First-principles data

Compound	Symmetry	System	Method	Maximum spin magnetic moment on a single atom [μ_B]	expt.
As1 Cd1 Cl1 Mn1	P-6m2, hexagonal	-	LAK	4.513	-
1T-manganese dioxide	-	-	LDA	3.026	MnO2 (P42/mnm): ordered moment = 2.34 μB (for Mn)
Ca1 Cr1 F6 Li1	P-31c, trigonal	ferromagnetic configuration	r2SCAN	2.846	-
calcite-type nickel(II) carbonate	-	-	optB88-vdW	1.548	ordered moment = 1.9 μB (for Ni, at 4.5 K, by neutron diffraction, on a powder)